Computed values

Task: estimate the r2SCAN+rVV10 result for germanium telluride in No. 62.
Answer: bulk modulus K 25 GPa
Measurements on GeTe (R3m) find a bulk modulus of 49.9 GPa.

Task: estimate the r2SCAN result for Ru₂AuAl₃ in No. 65.
Answer: bare conduction-electron plasma energy Ep 4.20 eV, smallest principal value of unscreened ħω_p 3.86 eV, αs (opaque sample) 50 %, visible light transmittance of a 10 nm film 27 % and avg. Im ε_inter for λ from 800 to 2500 nm 19

Q: What does r2SCAN give for Sr6NiCu in P-31c?
A: The magnetic moment is 0.00 μB per atom.

Q: What does r2SCAN give for Zr₄MnNiP₂ in No. 6?
A: The number of electrons in occupied 3p states per P atom is 3.8 and the centroid of the occupied P 3p PDOS (EF = 0) is -4.25 eV.

Task: estimate the r2SCAN result for GaAlBi in No. 2.
Answer: Re εr at 633 nm wavelength -23 and dielectric loss factor ε″ at 633 nm wavelength 34

Q: What does r2SCAN+rVV10 give for Tl3YU2Te6 in C2/m?
A: The magnetic moment is 0.00 μB per atom.

Task: estimate the r2SCAN result for Ac₂PH₂Br in No. 164.
Answer: number of electrons in occupied 6d states per Ac atom 1.9, number of electrons in occupied 5f states per Ac atom 0.4, centroid of the occupied Ac 5f PDOS (E_VBM = 0) -1.83 eV, number of electrons in occupied 3p states per P atom 3.8, centroid of the occupied P 3p PDOS (E_VBM = 0) -0.75 eV and number of electrons in occupied 1s states per H atom 1.1

Q: What does r2SCAN+U give for MnRh2O6 in P42/mnm?
A: The Re εr at 633 nm wavelength is 8.8 and the dielectric loss factor ε″ at 633 nm wavelength is 9.0.

Q: What does r2SCAN+rVV10 give for C₁₂H₁₆Cl₂O₂ in No. 14?
A: The calculated minimum direct energy gap is 3.64 eV.

Task: estimate the HSE06 result for KAg₃Se₂ in No. 12.
Answer: calculated minimum direct energy gap 0.84 eV and calculated band gap with SOC 0.74 eV
In the lab, KAg3Se2 (C2/m) shows a band gap of 1.0 eV (powder, UV-vis spectroscopy).

Task: estimate the r2SCAN+rVV10 result for C₁₇H₁₈ClNO in No. 2.
Answer: Bader volume averaged over C sites 9.5 Å³, Bader volume averaged over H sites 6.8 Å³, Bader volume averaged over O sites 18.5 Å³, Bader volume averaged over N sites 11.0 Å³ and Bader volume averaged over Cl sites 30.7 Å³

Q: What does r2SCAN give for Ta₄C₂AsP in No. 187?
A: The Vzz at the C nucleus is 0.22 ×10²¹ V/m², the ηQ(C) is 0.00, the Vzz at the As nucleus is -1.68 ×10²¹ V/m², the ηQ(As) is 0.00, the magnitude of CQ(As) is 12.6 MHz and the highest As NQR frequency is 6.30 MHz.